We ran PBE+D3(BJ) on molybdenum sulfide selenide (MoSeS) (C2/m) (-1% biaxial strain parallel to (100)) and found that its distance from molybdenum to the furthest atom in its first coordination sphere is 2.526 Å and its out-of-plane strain ε⊥ for the (100) orientation is 0.394 %.
When ordered Sc0.25Al0.75N (P-43m) is calculated with GGA-PBE, the mean atomic volume is 11.6 Å³ per atom.
We ran GGA-PBEsol on VFeSb (F-43m) (fixed NbFeSb cell) and found that its average distance from each atom to its closest neighbor is 2.549 Å and its average distance from the V site to its 4 nearest neighbors is 2.549 Å.
We ran CHGNet 0.3.0 (machine-learned potential) on CrNiAs (P-62m) and found that its mean atomic volume is 13.5 Å³ per atom. Experiment gives it a volume of 13.09 Å³/atom (diffraction).
We ran GGA-PBE on PbF2 (Fm-3m) (+1.2% biaxial strain in the (001) plane) and found that its CBM effective mass is 0.71 m_0.
We ran LDA (VWN) on PbGa4Te7 (P-3m1) and found that its theoretical energy band gap is 0.00 eV.
When germanium disulfide (GeS2) (P42/nmc) is calculated with PBE+D3(BJ), the lowest optical phonon frequency at Γ (imaginary shown as negative) is 42.58 cm-1.
We ran GGA-PBEsol on MoRh3 (Pm-3m) (fixed NbRh3 cell) and found that its average DOS within approximately ±0.2 eV of the Fermi level is 0.964 states/eV per atom, its average Fermi velocity is 3.786 10⁵ m/s, its G_VRH is 154.3 GPa, its VRH Young's modulus is 387.5 GPa, its elastic stiffness constant C11 is 426.1 GPa and its elastic stiffness constant C12 is 183.8 GPa.